- trigonal WMo3S4Se4 in P3m1, +2% (0001) biaxial strain: PBE+D3(BJ) volume 19.1 Å³ per atom
- trigonal lanthanum aluminium oxide (LaAlO3) in P-3m1: PBEsol mean electron effective mass 0.42 electron masses
- Ge2SiN4 in Cc: HSE06+D3(BJ)-ATM computed smallest direct gap 4.255 eV
- tetragonal ordered Sn0.25Si0.75 in P-4m2: r2SCAN computed band gap 0.37 eV
- In5GaSe6, atomically thin sheet: TPSS (remark: doubtful) electron affinity 4.41 eV
- Ag2MnVF7 in Imma: PBE+U volume 14.8 Å³ per atom
- SnP5, atomically thin sheet: r2SCAN work function 4.96 eV
- tetragonal CuAl3 in P4/mmm: PET-OMat-S (machine-learned potential) lowest optical phonon at the zone centre (negative if imaginary) 90.09 cm⁻¹
- plumbous oxide (PbO), atomically thin sheet, uniaxially strained in-plane by -2.4%, normal to a shortest lattice vector: GLLB-SC mean electron effective mass 0.42 electron masses
- Na3SbAs2Cl2 in Fmm2, at 6 GPa: LDA (remark: doubtful) density of states within about 0.2 eV of the Fermi level 0.326 states/eV per atom
- trigonal Pb5Ge2Si5 in P3m1: PBE volume 28.4 Å³ per atom
- cubic Cs2RbBiF6 in Fm-3m: WC (remark: doubtful: it includes the strain energy of another functional's geometry) formation energy -2.77 eV per atom
- trigonal Mn3CuV2O9 in P3c1: PBE+U largest spin moment on one atom 4.550 μB
- SrHfFe2Ga10 in Pmmm: r2SCAN (remark: doubtful: it includes the strain energy of another functional's geometry) formation energy -0.17 eV per atom
- cubic holmium(III) nitride (HoN) in Fm-3m: PBEsol net magnetic moment 2.00 μB per atom [observed: saturation moment per atom 4.6 μB (0 K)]
- tetragonal lithium metagallate (LiGaO2) in P41212: PBEsol bulk modulus 88 GPa
- zinc-blende HgSe in F-43m: LDA shear modulus (Hill average) 14.89 GPa, Young's modulus (Hill average) 41.10 GPa, elastic constant C11 67.25 GPa, elastic constant C12 51.96 GPa, elastic constant C44 23.22 GPa, Poisson's ratio (Hill average) 0.380 [observed: shear modulus 14.8 GPa (isotropic average of measured elastic constants), C11 61 GPa (cubic), C12 51.05 GPa (0 K, 10 MHz ultrasonic pulse-echo), C44 22 GPa (cubic), Poisson's ratio 0.361 (isotropic average of measured elastic constants)]
- B2AlSb3 in I-4m2: PBEsol bulk modulus 82 GPa
- hexagonal CaNi4PbSi2 in P-6m2: SevenNet-0 (machine-learned potential) (remark: without LO-TO splitting) highest zone-center phonon frequency 360 cm⁻¹
- cubic potassium metaniobate (KNbO3) in Pm-3m, +2% (001) biaxial strain: GW (G0W0@LDA) computed smallest direct gap 3.179 eV
- monoclinic ordered HfSi0.875Ge0.125 in C2/m: PW91 (remark: doubtful: it includes the strain energy of another functional's geometry) formation energy -0.42 eV per atom
- Co2ZrSi6 in I4/mmm: SevenNet-0 (machine-learned potential) (remark: without LO-TO splitting) highest zone-center phonon frequency 381 cm⁻¹
- gallium monosulfide (GaS), atomically thin sheet, ε_biax = +1.5% in plane: PBE computed smallest direct gap 2.168 eV
- trigonal In2GaPAs2 in P3m1: r2SCAN (remark: doubtful: it includes the strain energy of another functional's geometry) formation energy -0.39 eV per atom